Calculated properties

Crystal	Symmetry	System	expt.	Theory	Cell volume per atom [Å³ per atom]
CsTlTaCl6	P3m1	-3% biaxial strain in the (0001) plane	-	DFT (PBEsol)	27
Co4CuTa	No. 216	+1.5% biaxial strain in the (001) plane	-	PET-OMat-S (machine-learned potential)	12
rock-salt mercury telluride	-	at 1 GPa	HgTe (F-43m) at ambient pressure: volume 34.01 Å³/atom (diffraction)	HSE06 hybrid DFT	27
Pb4CdS3Se2	I4/mmm	-	-	DFT (PBEsol)	26
PbYZn	No. 194	-	-	r2SCAN+SOC	24
BrCs2IO8	No. 119	-	-	DFT-LDA	18
GeSi7C2	R3m	-1.5% biaxial strain in the (11-20) plane	-	SevenNet-0 (machine-learned potential)	16
N3O10Sn2	No. 8	-	-	DFT (PBEsol)	14
Ni5AlSe2	I4/mmm	-	-	r2SCAN+D3(BJ)	14
CoCu2La2NiSi4	No. 99	-	-	DFT-LDA	16
C2NbTa	No. 12	C2/m order	-	DFT (PBEsol)	11
C10H10Br2N2	No. 2	at 2 GPa	-	rVV10	10
C4H10N2O4	No. 14	-	volume 8.59 Å³/atom (298 K, diffraction)	r2SCAN+D3(BJ)	8
CS2 (carbon disulfide)	No. 136	-	-	HSE06+D3	31
Al5CoNi3Pt	No. 99	P4mm order with 18% unlike pairs	-	r2SCAN meta-GGA	12
Br2CsH	No. 140	-	-	DFT (PBEsol)	34
Ag3Co3Mo2	No. 38	-	-	PET-OMat-S (machine-learned potential)	15
87R-SiC	R3m	-1.5% uniaxial strain along [1-100]	unstrained SiC (R3m): volume 10.35 Å³/atom (diffraction)	DFT (PBEsol)	10
Mg4SnSiO8	P3m1	-	-	optPBE-vdW	12
La2MgO6Sn	No. 148	-	-	r2SCAN meta-GGA	13
C14 YOs2	P63/mmc	-	-	optB88-vdW	18
BaBi4Cd4S2Sr3	No. 38	-	-	optPBE-vdW	33
GeS2	P41212	-	GeS2 (I-42d): volume 22.88 Å³/atom (diffraction)	r2SCAN-L	24
C4H10F4SnS2	No. 14	-	-	DFT-LDA	10